At the optB88-vdW level, Cs2ZnGe3S8 (P21/c, monoclinic) (remark: it relaxed far from the starting structure) shows an a-axis length of 7.303 Å, a lattice parameter b of 17.127 Å, a c-axis length of 15.004 Å and a lattice angle β of 124.88 deg.
At the PBE level, B27 iron monoboride shows a compression modulus of 289 GPa. Experiment gives it a bulk modulus of 248 GPa (powder, X-ray diffraction in a diamond anvil cell to 24 GPa).
At the PBE level, Ga2Sn2S5 (Pna21, orthorhombic) shows a volume per atom of 25.0 Å³ per atom. Measurements on it find a volume of 23.33 Å³/atom (diffraction).
According to RPBE, sodium iodide (Fm-3m, cubic) has a TO(Γ) frequency of 85.1 cm^-1. When it is measured, the zone-centre TO phonon is 117 cm⁻¹ (infrared reflectivity oscillator fit).
According to r²SCAN with independent particles and G0W0's gap, where absorption reaches 1 per μm, rock-salt sodium fluoride (Fm-3m, cubic) (geometry: r2SCAN) has a calculated E_g^opt of 11.82 eV. As measured, it has a band gap of 11.6 eV (NaCl structure).
According to PBE0, forsterite (magnesium orthosilicate) (Pnma, orthorhombic) has a formation energy per atom of -2.94 eV atom⁻¹. In experiments on it, the formation enthalpy is -2172 kJ/mol (orthorhombic, 298 K).
According to optB86b-vdW, alpha-titanium silicon carbide has a compression modulus of 191 GPa. In experiments on Ti3SiC2 (P63/mmc), the bulk modulus is 206 GPa (MAX phase).
At the revPBE+D3 level, BaGd2ZnO5 (Pnma, orthorhombic) shows a total magnetic moment per atom of 0.00 μB per atom.